Computed values

Formula; Symmetry; Case; observed; Theory; Result
NbB; I41/amd; (001) surface; NbB (Cmcm): work function 3.61 eV (298 K); r²SCAN; work function φ 3.96 eV
monoclinic PtSi₂O₆; C2/c; -; -; r²SCAN; formation energy -2.09 eV per atom
orthorhombic triiron tetraoxide; Pmma; -; Fe3O4 (Fd-3m): volume 10.57 Å³/atom (diffraction); r2SCAN+U; volume per atom 11.0 Å3/atom
PNF2; Cmc21; (010) surface; -; r2SCAN+rVV10; surface formation energy 0.13 J/m2
orthorhombic Na₂Se₂O₇; Fdd2; (010) surface; -; r²SCAN; surface formation energy 0.33 J/m2
monoclinic CoPd₃Se; P2₁; j: 0.45, double counting: fixed, bands: pbesol, kelvin: 600; -; PBEsol+DMFT at 600 K with J = 0.45 eV and a fixed double counting, paramagnetic; "paramagnetic DMFT band gap 0.0 eV; correlation-induced mass enhancement calculated with DMFT 2.55; Sommerfeld coefficient γ per formula unit from DMFT 46.4 mJ/(mol K²); largest long-lived local moment along one axis in paramagnetic DMFT 1.05 μB; largest single-axis instantaneous local moment from dynamical mean-field theory 1.60 μB"
monoclinic dibismuth triselenide; C2/m; no spin; Bi2Se3 (phase not stated): band gap 0.3 eV (direct); r2SCAN+D4; computed bandgap energy 0.00 eV
orthorhombic YNiSn; Pnma; -; -; r²SCAN; "shear modulus G 48 GPa; elastic modulus 123 GPa"
tetragonal Na₆Co₂O₅; P4₂/mnm; -; -; r2SCAN+U; formation energy -1.37 eV per atom
Sc2O3; C2/m; -; Sc2O3 (Ia-3): formation enthalpy -1906.7 kJ/mol (298 K); r²SCAN; formation energy -3.78 eV per atom
cubic AcCuO₃; Pm3̄m; -; -; r2SCAN+U; "density ρ 9.35 g/cm3; energy relative to the most stable decomposition products -37 meV/atom"
rhombohedral La₂GeS; R3̄m; -; -; r2SCAN+rVV10; "shear modulus G 37 GPa; elastic modulus 93 GPa"